Computed values

Pd2In3 (P-3m1), +1% [11-20] uniaxial strain | r2SCAN meta-GGA | density of electronic states g(E) within roughly 0.2 eV on either side of the Fermi level: 0.282 states/eV per atom | strain energy Es: 0.634 meV per atom | uniaxial normal stress (compression negative): 0.932 GPa
CuBS2 (P21) | DFT (PBEsol) (remark: without LO-TO splitting) | ω_max(Γ): 875 cm⁻¹
wolframite nickel tungstate, ε_biax = +0.75% in the (010) plane | optB88-vdW (remark: not the ground state) | net magnetization: 0.33 μB/atom
Nb2PtAu (Cmmm) | r2SCAN meta-GGA | unit-cell parameter a: 5.647 angstrom | length of lattice vector b: 8.357 angstrom | unit cell dimension c: 2.832 angstrom | theoretical density: 14.36 g/cm3 | mean nearest-neighbour distance: 2.824 angstrom
Li5PS (P4/mmm) | rMGGAC (remark: doubtful: the run may have ended in a false, metastable or unconverged electronic or spin state) | theoretical lowest direct band-gap energy E_dir: 3.008 eV
potassium tungstate (I-42m) | rMGGAC | conduction-band effective mass: 0.75 m_0
Li2AuAs (P63/mmc) | HSEsol (remark: without LO-TO splitting) | ω_max(Γ): 427 cm⁻¹
Nb2Ru3Co (R-3m) | DFT (PBEsol) | theoretical density: 10.51 g/cm3 | mean nearest-neighbour distance: 2.592 angstrom | unit-cell parameter a: 5.019 angstrom | unit cell dimension c: 11.91 angstrom | average of the 6 shortest interatomic distances from the Ru site: 2.492 angstrom
Zr2S2SeTe (P3m1) | r2SCAN+rVV10 | heat of formation: -1.59 eV per atom
RbReCl6 (R-3) | r2SCAN meta-GGA | frequency of the lowest Γ-point optical mode (negative values denote imaginary frequencies): 45.22 cm⁻¹
BaRhSi3 (I4mm) | HSE06 hybrid DFT | average volume per atom: 19.0 Å3/atom
Ba2ZrSnO6 (I4/m) | DFT (PBEsol) | bulk elastic modulus: 159 GPa
Sc3CoPd2Ag3Zn3 (Imm2) | r2SCAN meta-GGA | net magnetization: 0.10 μB/atom
W2NiAl3 (R-3m) | rev-vdW-DF2 (remark: without LO-TO splitting) | ω_max(Γ): 591 cm⁻¹
TaW2Ga (P4/mmm) | HSE06 hybrid DFT | Debye temperature (elastic): 348.1 K
CGe (Pmm2) | AM05 (remark: doubtful) | density of electronic states g(E) within roughly 0.2 eV on either side of the Fermi level: 0.090 states/eV per atom
TaMo2S5Se (P3m1) | PBEsol+DMFT | largest local d moment surviving at long times in the paramagnet: 0.000 μ_B | largest equal-time local magnetic moment of any d shell: 1.756 μ_B | quasiparticle mass enhancement 1/Z: 1.010
diiron silicide (P-3m1), shear strain of +1.5% between the [0001] and [11-20] directions | DFT (PBEsol) | frequency of the lowest Γ-point optical mode (negative values denote imaginary frequencies): 222.3 cm⁻¹
Zn2N (Pnnm) | DFT-LDA | frequency of the lowest Γ-point optical mode (negative values denote imaginary frequencies): 41.42 cm⁻¹
fcc silver, -0.8% [111] uniaxial strain | SCAN | theoretical electronic band gap: 0.00 eV; vs experiment: unstrained Ag (Fm-3m): band gap = 0 eV (a metal, no gap)
BaPdGeSi2 (I4mm) | DFT (PBEsol) | bulk elastic modulus: 85 GPa
RuPdGaAl (F-43m) | DFT (PBEsol) | heat of formation: -0.63 eV per atom
GaSe (Cm) | rVV10 | average volume per atom: 25.6 Å3/atom; vs experiment: GaSe (P63/mmc): volume = 24.13 Å³/atom (diffraction)
RbKAuAs (P21/m), constrained to the RbKAgAs lattice | DFT (PBEsol) (remark: doubtful) | average electronic part of the relative permittivity: 7.807 | mean long-wavelength refractive index: 2.794
RbCdP (P63/mmc), constrained to the KCdP lattice | PET-OMat-S (machine-learned potential) | frequency of the lowest Γ-point optical mode (negative values denote imaginary frequencies): 50.74 cm⁻¹
Sn2Ge3SeTe4 (R3m) | rVV10 | frequency of the lowest Γ-point optical mode (negative values denote imaginary frequencies): 31.08 cm⁻¹
yttrium sulfide (Fddd) | HSE06 hybrid DFT | average volume per atom: 26.0 Å3/atom; vs experiment: Y2S3 (P21/m): volume = 23.57 Å³/atom (293 K, diffraction)
Na2CdSnSe4 (I-4) | r2SCAN meta-GGA | conduction-band effective mass: 0.26 m_0
LaSc2Ga2 (I4/mmm) | r2SCAN meta-GGA | theoretical electronic band gap: 0.00 eV
VNO2F6 (Cmmm), at a pressure of 1 GPa | HSE06+D3(BJ) | theoretical lowest direct band-gap energy E_dir: 5.207 eV
Mg2W3O8 (P63mc) | vdW-DF3-opt2 (remark: doubtful: the cells may differ in a second way, such as a distortion that only some of them made, so their differences needn't come from the stated change) | average volume per atom: 11.6 Å3/atom
Ga5N3P2 (R-3m) | DFT-LDA | density of electronic states g(E) within roughly 0.2 eV on either side of the Fermi level: 0.228 states/eV per atom